Simulation summary

Calculations on CoH6LiNa2 (space group P-3m1) with PBEsol yield a computed minimum direct energy gap of 1.748 eV. Calculations on Ba2Bi2Sn (space group Cmc2_1) with HSE06 yield a computed minimum direct energy gap of 0.597 eV. With GW (G₀W₀@PBEsol), we obtain for F3In (space group R-3c) (in the IrF3 lattice) a computed minimum direct energy gap of 7.728 eV. With evGW0@r2SCAN, we obtain for BiSbSe2Te (space group P3m1) (in the InSbSe2Te lattice) a computed minimum direct energy gap of 0.716 eV. When unstrained BiSbSe2Te (tetradymite solid solution, R-3m) is measured, the band gap is 0.3 eV (77 K, scanning tunneling spectroscopy). Calculations on Br3ClCs2Ge (space group Immm) with rSCAN yield a computed minimum direct energy gap of 1.523 eV. Calculations on C34H42N6NiS4 (space group P-1) (at 2 GPa) with HSE06+D3(BJ) yield a computed minimum direct energy gap of 1.300 eV. Calculations on GaAl6P4As3 (space group R3m) with HSE06 yield a computed minimum direct energy gap of 2.533 eV. Calculations on C2N2 (space group Pbca) (-2% biaxial strain in the (001) plane) with HSE06+D3 yield a computed minimum direct energy gap of 6.323 eV. Calculations on ordered Cd0.375Hg0.625O (space group P1) (under 2 GPa) with GW (G₀W₀@r2SCAN) yield a computed minimum direct energy gap of 1.463 eV. Calculations on In3Al3P4As2 (space group P3m1) with r2SCAN yield a computed minimum direct energy gap of 1.465 eV. With rev-vdW-DF2, we obtain for InS3Sc (space group Cmc2_1) a computed minimum direct energy gap of 1.591 eV. With LDA, we obtain for C5H3Cl2HgI2P (space group C2/c) a computed minimum direct energy gap of 1.725 eV. With CAM-B3LYP+SOC, we obtain for Al3N7Y4 (space group R3m) a computed minimum direct energy gap of 4.890 eV. With GW (G₀W₀@PBEsol), we obtain for β-acetonitrile (C2H3N) a computed minimum direct energy gap of 10.71 eV. Calculations on CsNa2Sb (space group R3m) with HSE06 yield a computed minimum direct energy gap of 0.731 eV. With r2SCAN, we obtain for CaGe2O5 (space group P-1) (+3% biaxial strain in the (010) plane, other dimensions held) a computed minimum direct energy gap of 2.753 eV. Calculations on Sc6TeO12 (space group R-3) (at 12 GPa) with PBE0 yield a computed minimum direct energy gap of 6.630 eV and a median optical transition energy E_med of 11.22 eV. With PBEsol, we obtain for 2H-CuGaO2 (space group P63/mmc) (+2% uniaxial strain along [0001], other dimensions held) a computed minimum direct energy gap of 1.457 eV. In the lab, unstrained CuGaO2 (Pna21) shows a band gap of 1.47 eV (powder, diffuse reflectance absorption edge). Calculations on ordered Si0.5Ge0.4Sn0.1 (space group Imm2) with HSE06 yield a computed minimum direct energy gap of 0.667 eV. With PBE0-1/3, we obtain for CaSbTe3 (space group R-3) a computed minimum direct energy gap of 2.763 eV. With CAM-B3LYP, we obtain for CS2 (space group Cmce) (biaxial ε∥ = -1.6%, (001) plane) a computed minimum direct energy gap of 7.089 eV and a median optical transition energy E_med of 8.460 eV. With HSE06, we obtain for OPb (space group P6_3mc) a computed minimum direct energy gap of 2.602 eV. As measured, OPb (P4/nmm) has a smallest direct gap of 2.84 eV (300 K, optical absorption). Calculations on Sr2SI2 (space group P-3m1) with DD-r2SCANH yield a computed minimum direct energy gap of 5.344 eV and a median optical transition energy E_med of 9.005 eV. With PBEsol, we obtain for AlB2Ga2P5 (space group R3m) a computed minimum direct energy gap of 0.657 eV.